DFT-PBE predicts that Ni$_3$Pd in No. 123 (-2.4% [110] uniaxial strain) has a total magnetic moment per atom of 0.57 Bohr magnetons per atom. As measured, unstrained Ni0.75Pd0.25 (alloy, Fm-3m) has a saturation moment per atom of 0.59 μB.
PBEsol+U predicts that manganese metagermanate in No. 161 (at 5 GPa) (remark: not the ground state) has a total magnetic moment per atom of 1.00 Bohr magnetons per atom.